First-principles data

[M06-SX] Hf2PdAl3 [R-3m, #166], using the Hf2NiAl3 cell parameters: density of states within about 0.2 eV of the Fermi level = 0.412 states/eV per atom
[rVV10] TbSBr [Pmmn] (remark: not the ground state): density of states within about 0.2 eV of the Fermi level = 1.862 states/eV per atom, spin polarisation near the Fermi level = -100 %, largest spin moment on one atom = 5.869 μB
[revTPSS] NiAs-type PtSn, +1.5% (0001) biaxial strain, out-of-plane dimension fixed: density of states within about 0.2 eV of the Fermi level = 0.368 states/eV per atom, mean Fermi velocity = 9.901 10⁵ m/s, energy relative to the unstrained cell = 9.134 meV/atom, mean in-plane stress, positive in tension = 4.597 GPa
[rMS-RPBEl] MgSn [P-6m2, #187]: density of states within about 0.2 eV of the Fermi level = 0.455 states/eV per atom
[r2SCAN+D3(BJ)] Zr3Cu4Si2 [P-62m]: density of states within about 0.2 eV of the Fermi level = 0.344 states/eV per atom
[DFT-PBEsol] Mn3GaN [Pm-3m] (remark: doubtful: the cells may be in different spin or electronic states, so their differences needn't come from the stated change): density of states within about 0.2 eV of the Fermi level = 0.680 states/eV per atom
[rVV10] CsMnAs [P4/nmm, #129] (remark: not the ground state): density of states within about 0.2 eV of the Fermi level = 0.842 states/eV per atom, spin polarisation near the Fermi level = -36.94 %, largest spin moment on one atom = 2.062 μB; vs experiment: ordered moment 4.07 μB (powder, for Mn, 10 K, neutron diffraction)
[DFT-HSE06] HfIrPdIn [F-43m, #216]: density of states within about 0.2 eV of the Fermi level = 0.467 states/eV per atom, mean Fermi velocity = 6.065 10⁵ m/s, shear modulus (Hill average) = 38.37 GPa, Young's modulus (Hill average) = 107.6 GPa, elastic constant C11 = 197.5 GPa, elastic constant C12 = 177.4 GPa
[DFT (LDA)] Ti2AlN MAX phase: density of states within about 0.2 eV of the Fermi level = 0.452 states/eV per atom
[DFT (LDA)] Hf4RuAlC2 [P-6m2, #187]: density of states within about 0.2 eV of the Fermi level = 0.535 states/eV per atom
[r2SCAN+D3(BJ)] As5P3 [P3m1, #156], ε_[11-20] = +1%, uniaxial: density of states within about 0.2 eV of the Fermi level = 0.121 states/eV per atom, energy relative to the unstrained cell = 0.879 meV/atom, uniaxial stress, positive in tension = 1.200 GPa
[DFT-r2SCAN] Zn3Cu [P63/mmc]: density of states within about 0.2 eV of the Fermi level = 0.238 states/eV per atom